DFT results

Crystal  Symmetry  Case  experimental value  Method  Remark  Result
WMoS2Te2  Pm  -  -  PET-OMat-S+D3(BJ) (machine-learned potential)  -  frequency of the lowest Γ-point optical mode (negative values denote imaginary frequencies) 108.5 cm^-1
BaMgSiS4  P21/m  Rb atom occupying a Ba lattice site, 1 in 4  -  PET-OMat-S (machine-learned potential)  -  substitution energy E_sub 2.44 eV
HfTi5C3  C2/m  -  -  HISS  -  electronic DOS in a window of about ±0.4 eV centered on the Fermi energy 0.400 states/eV per atom
RhPdO2  R-3m  -  -  r2SCAN-L  -  electronic DOS in a window of about ±0.4 eV centered on the Fermi energy 0.247 states/eV per atom
NbVMn2  P4/mmm  -  -  v2-sregTM  -  electronic DOS in a window of about ±0.4 eV centered on the Fermi energy 0.458 states/eV per atom
HgZn4S4Se  Cm  neutral Zn monovacancy (site 4 of 4), 30-atom cell  -  r²SCAN  doubtful: the moment doesn't fit the electron count, so bands are partly filled on this k-mesh  M_tot per cell 1.556 Bohr magnetons; maximum spin magnetic moment on a single atom 0.231 Bohr magnetons
BaYPt2  P4/mmm  -  -  HSE12  -  calculated electronic band gap 0.00 eV
Ba2CaRuO6  I4/m  -  -  HSE  not the ground state  electronic DOS in a window of about ±0.4 eV centered on the Fermi energy 0.095 states/eV per atom; spin polarization P close to the Fermi level 84.73 %; maximum spin magnetic moment on a single atom 1.188 Bohr magnetons
InGa3AsSb3  R3m  neutral Ga-on-In antisite defect, 32-atom cell  -  HSE  -  electronic DOS in a window of about ±0.4 eV centered on the Fermi energy 0.039 states/eV per atom
V2W  P-3m1  -  -  SevenNet-l3i5 (machine-learned potential)  -  formation energy from the elements -0.09 eV atom⁻¹
MnP-type PdSi  Pnma  -  density 7.62 g/cm³ (MnP type, X-ray density), a = 5.65, b = 3.4, c = 6.15 Å (powder, X-ray diffraction, on the paper's own axes)  r²SCAN  -  mass density 7.565 g/cm³; avg. NN distance r_NN 2.436 Å; cell parameter a 5.568 Å; cell length b 3.457 Å; lattice constant c 6.135 Å; mean Pd–neighbor distance (10 nearest neighbors) 2.666 Å
Al4NP2As  Pmm2  -  -  HSE  -  calculated largest E_g near the Fermi energy 1.540 eV; calculated HOMO-LUMO gap 1.540 eV
La2TaNbO8  C2  -  -  r²SCAN  -  volume per atom 13.8 Å^3/atom
Cd2HgZn2Se5(11-20) slab  R3m  8.3 Å film  -  GGA-PBEsol  -  calculated min. direct gap 1.274 eV
Hf3Si2  P4/mbm  Bi atom occupying a Si lattice site, 1 in 12  -  MACE-MPA-0 (machine-learned potential)  -  substitution energy E_sub 2.51 eV
ReSeTe  P-1  two-dimensional crystal, 1 layer  -  rVV10  -  electron affinity 3.94 eV
monoclinic AlNbO4(001) slab  -  12.3 Å film  -  r²SCAN  -  electron affinity 3.44 eV
BaCo2N2  I4/mcm  -  -  vdW-DF2  -  calculated electronic band gap 0.00 eV
Na2H6PtO6  P-3  two-dimensional crystal, 2 layers  -  vdW-DF-cx  -  energy of cleavage 0.74 J/m^2
Ag2Cr2SiS6(010) slab  C2/m  10.2 Å film  -  GGA-PBEsol  not the ground state  magnetization M 0.55 μB per atom
NaHgPO4  Cmcm  As atom occupying an O lattice site (site 2 of 2), 1 in 16  -  HSE  -  calculated largest E_g near the Fermi energy 2.019 eV; calculated HOMO-LUMO gap 2.019 eV; M_tot per cell 1 Bohr magnetons; maximum spin magnetic moment on a single atom 0.422 Bohr magnetons
CoTeI  P21/m  two-dimensional crystal, 2 layers  -  r2SCAN+rVV10  -  ionization potential 5.10 eV
InGaZnO4  R3m  Li substituting for Ga, 1 in 7  -  r2SCAN+rVV10  -  M_tot per cell 2 Bohr magnetons; maximum spin magnetic moment on a single atom 0.250 Bohr magnetons
LaCoNiAs2  Cmme  Si atom occupying an As lattice site (4-fold site), 1 in 12  -  GGA-PBEsol  -  substitution energy E_sub 0.11 eV